- BaZrN2 [R-3m], +1.6% equibiaxial strain in (10-10): DFT-PBEsol calculated bandgap 0.00 eV; vs measured: unstrained BaZrN2 (P4/nmm): band gap 1.97 eV (polycrystal, optical absorption edge)